Experiment gives SnS1.2Se0.8 (alloy, P-3m1) an optical gap of 1.71 eV (300 K, piezoreflectance). According to HSE06+D3(BJ), Sn₅S₆Se₄ [P-3m1, No. 164] has a calculated maximum gap around the Fermi energy of 1.239 eV and a calculated energy separation between the highest filled and lowest empty states of 1.239 eV.

According to WC, a Si substitutional on Sn in Mg₂SnGeN₄ [Pmn2₁, No. 31] (1/4 substitution) (remark: doubtful: it includes the strain energy of another functional's geometry) has a ΔE_sub of -2.7 eV.

At the HISS+SOC level, the (110) surface plane of V₃Ir [Fm-3m, No. 225] (thickness t = 10.5 Å) (remark: doubtful: it includes the strain energy of another functional's geometry) shows a surface energy per unit area of 3.3 J/m2.

According to DFT (PBEsol), the (001) surface plane of Ca₃FeN₃ [Cmcm, No. 63] (thickness t = 9.9 Å) has a surface energy per unit area of 0.9 J/m2.